DFT results

- InBiSe3 (010) (Ama2): r2SCAN+rVV10 semilocal ionisation energy 6.06 eV, semilocal electron affinity 4.58 eV
- Bi2AsS2 (10-1) (P-1), atoms: as cut: r2SCAN+rVV10 semilocal ionisation energy 4.72 eV, semilocal electron affinity 4.04 eV
- GaSiO3 (C2/c), (100) surface, against: Si: r2SCAN+rVV10 semilocal ionisation energy 5.62 eV, semilocal electron affinity 2.13 eV
- WLa2SrO7 (101) (P2_1/c): r2SCAN+rVV10 semilocal ionisation energy 4.71 eV, semilocal electron affinity 1.46 eV
- ScAlB2O6 (10-14) (R-3), against: CdTe: r2SCAN+rVV10 semilocal ionisation energy 7.89 eV, semilocal electron affinity 2.89 eV
- AlCuTeS (101) (I2_12_12_1): r2SCAN+rVV10 (remark: from the mean of two faces 0.6 eV apart) semilocal ionisation energy 5.32 eV, semilocal electron affinity 4.17 eV
- caesium tetrafluoroberyllate (010) (Pnma): r2SCAN+rVV10 semilocal ionisation energy 7.85 eV, semilocal electron affinity -0.11 eV
- zinc-blende ZnS (F-43m), (110) surface: r²SCAN semilocal ionisation energy 6.31 eV, semilocal electron affinity 3.61 eV [expt.: ionisation energy = 7.5 eV ((110) face, photoemission), electron affinity = 3.8 eV ((110) face, photoemission ionisation energy minus band gap)]